Simulation summary

## CoCuAl (space group P3m1)
GGA-PBE results
volume: 13 Å³ per atom

## TlGa₂P₃ (space group I4̄m2)
HSE03 results
calculated smallest direct gap: 0.957 eV

## LiNbO₃ (space group C2/m), at a pressure of 12 GPa
GGA-PBEsol results
enthalpy relative to the R-3c structure: 74.96 meV/atom

## Mo₂S₃Se (space group P3m1)
r2SCAN+D3(BJ) results
volume: 18 Å³ per atom

## Cs₂SnBr₂I₄ (space group Imm2), uniaxially strained by -1.6% along [001]
PET-OMAD-S (machine-learned potential) results
volume: 40 Å³ per atom

## GaAl4As5 (space group R3m), +1.2% biaxial strain in the (0001) plane
GGA-PBE results
energy relative to the unstrained cell: 3.058 meV/atom
mean in-plane stress, positive in tension: 1.739 GPa

## HfTaC2 (space group C2/m), C2/m order
PET-OMAD-S (machine-learned potential) results
volume: 12 Å³ per atom

## YZr3 (space group Pm-3m)
DFT-LDA results
remark: doubtful
density of states at the Fermi level: 1.730 states/eV per atom

## PrFe₃Ni (space group Pnma)
GGA-PBE results
volume: 16 Å³ per atom

## W3MoS2Se6 (space group P3m1), -3% uniaxial strain along [1-100]
GFN1-xTB (tight binding) results
energy relative to the unstrained cell: 9.493 meV/atom
uniaxial stress, positive in tension: -5.656 GPa

## LiNbO3-type LiTaO₃, +1% (0001) biaxial strain, out-of-plane dimension fixed
PBE0@PBE results
calculated smallest direct gap: 6.226 eV
expt.: unstrained LiTaO3 (R3c): smallest direct gap = 4.9 eV (298 K)

## CdMnS₂ (space group Cm), uniaxially strained by -0.8% along [010]
GGA-PBEsol results
largest spin moment on one atom: 4.086 μB
energy relative to the unstrained cell: 0.228 meV/atom
uniaxial stress, positive in tension: -0.392 GPa

## Cu₂CdO₄ (space group I4₁/amd)
DFT-LDA results
remark: doubtful
lattice constant c: 11.01 Å

## HfWO₅ (space group Amm2)
r²SCAN results
calculated band gap: 0.3 eV

## MgYAuPb (space group F-43m), +1% biaxial strain in the (001) plane
GGA-PBE results
remark: doubtful
energy relative to the unstrained cell: -0.239 meV/atom

## rock-salt TiN (space group Fm-3m), +3% uniaxial strain along [001]
MEAM (force field) results
remark: without LO-TO splitting
top optical phonon: 501 cm⁻¹

## HgAu₂SiS₄, ultrathin sheet
GGA-PBEsol results
calculated smallest direct gap: 0.991 eV

## WVN₂ (space group P3m1)
WC results
density of states within about 0.2 eV of the Fermi level: 0.854 states/eV per atom
mean Fermi velocity: 1.927 10⁵ m/s

## Sr₂ZrHfO₆ (space group Amm2)
SevenNet-0+D3(BJ) (machine-learned potential) results
remark: without LO-TO splitting
top optical phonon: 785 cm⁻¹

## CsAgO (space group I4/mmm), started as I-4m2
GGA-PBE results
energy of formation: -0.8 eV per atom

## NiAs-type MoN (space group P6₃/mmc), uniaxially strained by -0.75% along [11̄00]
GGA-PBE results
volume: 10 Å³ per atom
expt.: unstrained MoN (P63mc): volume = 10.01 Å³/atom (diffraction)

## ReVS₃Te (space group P3m1)
HSEsol results
calculated band gap: 0.0 eV

## MnZrO₃ (space group R3̄), uniaxially strained by +1.6% along [11̄00]
GGA-PBEsol results
lattice constant c: 14.19 Å
density: 5.370 g/cm³
mean distance to the nearest neighbour: 2.052 Å
shortest distance from Zr to its first shell of neighbours: 2.036 Å
longest distance from Zr to its first shell of neighbours: 2.194 Å
mean transverse strain: -0.598 %

## HfZrTi₂N₄ (space group Cmme)
LAK results
density of states within about 0.4 eV of the Fermi level: 0.378 states/eV per atom

## NbMo (space group Imma)
GGA-PBE results
remark: without LO-TO splitting
top optical phonon: 246 cm⁻¹

## InSbSeTe2 (space group Imm2)
GGA-PBE results
volume: 31 Å³ per atom

## Sn₂HfRuO₆ (space group Fm3̄m)
r²SCAN results
net moment: 0.2 μB per atom

## Ta₇TiC₈ (space group Pmmm)
PET-OMat-S (machine-learned potential) results
remark: without LO-TO splitting
top optical phonon: 646 cm⁻¹

## In₂AlGaS₆ (space group R3)
GGA-PBEsol results
mean electron mass: 0.11 electron masses

## NiWO₄ (space group P2/c), uniaxially strained by +2% along [100]
B3LYP results
remark: not the ground state
largest spin moment on one atom: 1.688 μB
expt.: unstrained NiWO4 (P2/c): ordered moment = 2.25 μB (single crystal, for Ni, single-crystal neutron diffraction)

## Si₅GeN₈ (space group Pm), biaxial ε_∥ = -1.5%, (001) plane
GFN1-xTB (tight binding) results
calculated smallest direct gap: 4.190 eV

## CsBiF₆ (space group R3̄), shear strain of +1.8% between the [11̄00] and [0001] directions
HSE06@PBE results
calculated band gap: 5.1 eV